Calculations on HfTiGe2Si2 (C2) with MACE-MPA-0 (machine-learned potential) yield a volume of 16 Å³/atom.
Calculations on a film with its surfaces parallel to the (001) planes of TiRuSi (about 7 Å thick (on the ordered crystal's own axes), with C for the outermost Si) with DFT (LDA) yield a density of states within about 0.2 eV of the Fermi level of 0.711 states/eV per atom.
In experiments on PdSi (Pnma), the formation enthalpy is -57.7 kJ/mol (298 K). With PW91, we obtain for palladium monosilicide (P2$_{1}$3, cubic) (remark: doubtful: it includes the strain energy of another functional's geometry) an energy of formation of -0.3 eV/atom.
With SevenNet-0 (machine-learned potential), we obtain for the AuCuSn$_{2}$(11$\bar{2}$0) surface (P$\bar{3}$m1, trigonal) (8.5 Å film) a surface energy of 0.5 J/m2.
With DFT-PBE, we obtain for the ordered Sn$_{0.5}$Ge$_{0.5}$O$_{2}$(100) surface (Cmmm, orthorhombic) (9.7 Å film) an electron affinity of 7.1 eV.
Calculations on a sheet of MgCdI4 with DFT-PBE yield a theoretical band gap of 2.3 eV.
In the lab, FeTe (P4/nmm) shows a work function of 4.43 eV (film, 10 layers, (001) face, UPS). Calculations on the (10-10) surface of hexagonal FeTe (P63/mmc) (14.3 Å film) with DFT (LDA) yield a work function of 4.8 eV.
Calculations on a sheet of TaSn3Se8 (C2/m) (1 layer) with r2SCAN+rVV10 yield a work function of 5.6 eV.
With DFT-r2SCAN, we obtain for the α-cristobalite-like carbon dioxide(001) surface (P4$_{1}$2$_{1}$2, tetragonal) (4.2 Å film) an ionization energy of 9.4 eV.
As measured, GaAs (F-43m) has an ionisation energy of 5.5 eV (photoemission threshold). Calculations on the 2H-gallium monoarsenide(10$\bar{1}$0) surface (6.9 Å film) with DFT (LDA) yield an ionization energy of 5.2 eV.
Calculations on the (110) surface of YSc2In2N5 (I4mm) (7.0 Å film) with revTPSS (remark: doubtful: it includes the strain energy of another functional's geometry) yield a surface energy of 1.0 J/m2.
Calculations on WC-type molybdenum monophosphide with DFT-r2SCAN yield an energy of formation of -0.7 eV/atom.